DFT results

[r²SCAN] TiNbCo [Cmcm]: ε_2 at 0.5 eV excluding the intraband (Drude) term = 52, ε_2 at 0.75 eV excluding the intraband (Drude) term = 37, ε_2 at 1 eV excluding the intraband (Drude) term = 36, ε_2 at 1.25 eV excluding the intraband (Drude) term = 34, ε_2 at 1.5 eV excluding the intraband (Drude) term = 38, ε_2 at 2 eV excluding the intraband (Drude) term = 33
[r²SCAN] Nb2Ni3Si Laves phase: ε_2 at 0.5 eV excluding the intraband (Drude) term = 66, ε_2 at 0.75 eV excluding the intraband (Drude) term = 46, ε_2 at 1 eV excluding the intraband (Drude) term = 52, ε_2 at 1.25 eV excluding the intraband (Drude) term = 45, ε_2 at 1.5 eV excluding the intraband (Drude) term = 38, ε_2 at 2 eV excluding the intraband (Drude) term = 26
[r²SCAN] FePt2Sn4 [R-3m]: mean Bader basin volume V_Bader of Fe = 13.8 Å³, mean Bader basin volume V_Bader of Pt = 24.0 Å³, mean Bader basin volume V_Bader of Sn = 21.2 Å³
[r2SCAN shifted to the HSE06 gap] Ga4SnO7 [Pmn21]: refractive index along the a axis at 589 nm = 1.92, refractive index at 589 nm for light polarized along b = 1.90, refractive index at 589 nm for light polarized along c = 1.87
[r2SCAN+rVV10] Y7PdSe5 [Cmcm]: calculated energy gap = 0.0 eV
[r2SCAN with spin–orbit coupling] LaYTe3 [Pnma]: spin splitting ΔE_VB = 0.00 meV, VB spin-splitting coefficient α = 0.00 eV Å, magnitude of the conduction-band spin splitting = 0.00 meV, conduction-band spin-splitting coefficient α = 0.00 eV Å
[r²SCAN] NbGaGe [Cmcm]: elastic modulus c11 = 271 GPa, elastic modulus c12 = 73.8 GPa, elastic modulus c13 = 131 GPa, elastic modulus c22 = 217 GPa, elastic modulus c23 = 77.2 GPa, elastic modulus c33 = 279 GPa
[r2SCAN+rVV10] C21H15BrO [P-1]: oxygen electric field gradient (V_zz) = 17.5 ×10²¹ V/m², electric field gradient asymmetry η at the oxygen nucleus = 0.79, magnitude of e²qQ/h at the O site = 10.8 MHz, frequency of the uppermost O NQR line = 2.96 MHz, bromine electric field gradient (V_zz) = 73.9 ×10²¹ V/m², electric field gradient asymmetry η at the bromine nucleus = 0.04
[r²SCAN] TaCoPd2 [Amm2]: mean Bader charge on tantalum atoms = 1.48 e, mean Bader charge on cobalt atoms = -0.13 e, mean Bader charge on palladium atoms = -0.67 e
[HSE] sodium octahydridotriborate [Pmn21]: calculated energy gap = 6.9 eV
[r²SCAN] La5FePb3 [P63/mcm]: iron electric field gradient (V_zz) = -2.79 ×10²¹ V/m², electric field gradient asymmetry η at the iron nucleus = 0.00, lead electric field gradient (V_zz) = 22.7 ×10²¹ V/m², electric field gradient asymmetry η at the lead nucleus = 0.72
[r²SCAN] MnFe6Co [R-3m]: number of electrons in occupied 3d states per Mn atom = 5.8, occupied Mn 3d band center relative to the Fermi level = -2.14 eV, number of electrons in occupied 3d states per Fe atom = 6.7, occupied Fe 3d band center relative to the Fermi level = -2.47 eV, number of electrons in occupied 3d states per Co atom = 7.8, occupied Co 3d band center relative to the Fermi level = -2.55 eV
[HSE] C12H21NO [P21]: calculated energy gap = 5.3 eV
[r²SCAN] lanthanum heptatantalate [P-6c2]: lanthanum electric field gradient (V_zz) = -2.11 ×10²¹ V/m², electric field gradient asymmetry η at the lanthanum nucleus = 0.00, magnitude of e²qQ/h at the La site = 10.5 MHz, frequency of the uppermost La NQR line = 2.25 MHz
[r2SCAN+U] YNi4Au3O12 [Im-3]: real part of the dielectric function at 633 nm = 3.4, optical dielectric constant (imaginary part, 633 nm) = 2.6
[r²SCAN] HfZrNiSi2 [C2/m]: real part of the dielectric function at 633 nm = 3.6, optical dielectric constant (imaginary part, 633 nm) = 22
[r2SCAN+U] Fe4OF7 [P21]: electron density-of-states effective mass = 39 m_e, effective density of states for electrons at T = 300 K = 6e+21 per cm³, energy separation to the next conduction band of the same spin = 0.00 eV, density of states effective mass of holes = 32 m_e, valence band effective density of states N_v at 300 K = 4.5e+21 per cm³, splitting between the top valence band and the next same-spin band = 0.00 eV
[r²SCAN] SrAu3Sn3 [Pmmn]: number of electrons in occupied 5d states per Au atom = 9.7, occupied Au 5d band center relative to the Fermi level = -5.10 eV, number of electrons in occupied 5s states per Sn atom = 1.7, occupied Sn 5s band center relative to the Fermi level = -7.35 eV, number of electrons in occupied 5p states per Sn atom = 2.9, occupied Sn 5p band center relative to the Fermi level = -3.50 eV
[r²SCAN] LiMgPaS4 [Imma]: heat of formation = -1.7 eV/atom
[r²SCAN] Ba8Mg2Au [C2/m]: resistivity × MFP, worst axis = 71.4 ×10⁻¹⁶ Ω m², current spin polarisation P = 30 %
[r2SCAN with spin–orbit coupling] Ba4Pd2PtO10 [P21/c]: spin splitting ΔE_VB = 0.00 meV, VB spin-splitting coefficient α = 0.00 eV Å, magnitude of the conduction-band spin splitting = 0.00 meV, conduction-band spin-splitting coefficient α = 0.00 eV Å
[r²SCAN] Mg6PdPt [R-3m]: ε_2 at 0.5 eV excluding the intraband (Drude) term = 53, ε_2 at 0.75 eV excluding the intraband (Drude) term = 33, ε_2 at 1 eV excluding the intraband (Drude) term = 13, ε_2 at 1.25 eV excluding the intraband (Drude) term = 6.1, ε_2 at 1.5 eV excluding the intraband (Drude) term = 4.1, ε_2 at 2 eV excluding the intraband (Drude) term = 8.3
[r²SCAN] LaMg2 [P6/mmm]: mean atomic volume = 28 Å³ per atom [measured: LaMg2 (Fd-3m): volume 28.14 Å³/atom (diffraction)]
[r2SCAN+U] Fe2AlO2(BO3) [Pbam]: NN B–O separation = 1.37 Å, NN Al–O separation = 1.93 Å, NN Fe–O separation = 1.98 Å